Lattice constant a: theory against experiment

pyrite-type RuS2 (Pa-3): calculated: PBEsol 5.58 Å; HSE06 5.594 Å; LDA 5.55 Å; PBE 5.649 Å; r²SCAN 5.631 Å | experiment: 5.6 Å (pyrite, 298 K, X-ray diffraction); 5.57 Å (C2 (pyrite type))
HfPdGa (P-62c): calculated: r²SCAN 7.16 Å | experiment: 7.157 Å (293 K, diffraction)
RbCa2Nb3O10 (P4/mmm): calculated: PBE 3.936 Å | experiment: 3.859 Å (Dion-Jacobson)
La3Ni13B2 (P6/mmm): calculated: PBE 5.056 Å | experiment: 5.072 Å (298 K)
NiH (Fm-3m): calculated: PBEsol 3.67 Å; r²SCAN 3.681 Å; PBE 3.722 Å | experiment: 3.74 Å (NaCl type); 3.725 Å (β, fcc)
BaNb4O6 (P4/mmm): calculated: r²SCAN 4.192 Å | experiment: 4.182 Å (X-ray diffraction)
LiCoO2 (P63mc): calculated: PBE 2.836 Å | experiment: 2.806 Å (O2)
Tl2TeBr6 (P4/mnc): calculated: HSE06 7.555 Å; PBE0 7.541 Å; r²SCAN 7.408 Å; PBEsol 7.232 Å; PBE 7.589 Å | experiment: 7.468 Å (X-ray powder diffraction)
YFe4Ge2 (P42/mnm): calculated: PBEsol 7.13 Å | experiment: 7.315 Å (polycrystal, 293 K, neutron powder diffraction)
TmAgGe (P-62m): calculated: LDA 6.904 Å | experiment: 7.05 Å (hexagonal AlNiZr-type (ordered Fe2P), 300 K, powder X-ray diffraction); 7.056 Å (powder X-ray diffraction at room temperature)
KSbP2O8 (R-3): calculated: r²SCAN 4.783 Å; PBE 4.855 Å | experiment: 4.762 Å
BaPd2Sb2 (I4/mmm): calculated: r²SCAN 4.739 Å | experiment: 4.725 Å (ThCr2Si2 type)